Compound  Symmetry  System  expt.  Method  Remark  Result
IrPdCoNiSi2  Pmm2  -  -  PBEsol  -  N(E) within ~0.4 eV of EF 0.745 states/eV per atom; shear modulus (VRH average) 79.45 GPa; Young's modulus E in the Hill approximation 214.8 GPa; mixing energy relative to IrPdNi2Si2 and IrPdCo2Si2 in the P4mm structure 2.917 meV/atom; νH 0.352; longitudinal sound speed in the polycrystalline material 5.700 km s⁻¹
HfZr2PtAu2Al3  Amm2  -  -  v2-sregTM  -  N(E) within ~0.4 eV of EF 0.423 states/eV per atom
eulytite (bismuth orthosilicate)  -  Ga-for-Bi substitution, substituted fraction x = 1/8  undoped Bi4Si3O12 (I-43d): optical gap 4.35 eV (single crystal, transmission cut-off wavelength)  r2SCAN  -  calculated largest gap near EF 3.250 eV; calculated gap between the highest occupied and lowest unoccupied levels 3.250 eV
Y3Ir (100)  Pnma  10.7 Å thick  -  r²SCAN+SOC  -  N(E) within ~0.2 eV of EF 1.274 states/eV per atom
Cu3Sn  P63/mmc  Ir-for-Sn substitution, substituted fraction x = 1/6  -  PBEsol  -  N(E) within ~0.4 eV of EF 0.349 states/eV per atom
YAg7Al5  C2  neutral antisite Al on the Ag sublattice (next to 5 Ag, 5 Al and 2 Y), supercell size: 26 atoms  -  TM  -  N(E) within ~0.4 eV of EF 0.283 states/eV per atom
CaSb (10-10)  P63/mmc  12.3 Å thick  -  PBEsol+D3(BJ)  doubtful: it includes the strain energy of another functional's geometry  surface energy σ 0.78 J/m^2
Mg4Pd3Au (11-20)  R-3m  9.0 Å thick  -  HSE06  -  N(E) within ~0.2 eV of EF 0.312 states/eV per atom
La3PdGa3Ge2 (10-10)  P-62m  12.5 Å thick  -  r²SCAN+SOC  -  N(E) within ~0.2 eV of EF 0.494 states/eV per atom
CaZrO3  R-3  (10-11) surface, 9.2 Å film  -  r2SCAN  -  calculated Eg 4.27 eV
PuIn  P4/mmm  (110) surface, 13.2 Å film  -  PBEsol  -  surface energy σ 1.09 J/m^2
A15 triniobium aluminide  -  Ga-for-Al substitution, 25% Ga doping  -  r²SCAN-L  doubtful: the cells may differ in a second way, such as a distortion that only some of them made, so their differences needn't come from the stated change  N(E) within ~0.4 eV of EF 1.268 states/eV per atom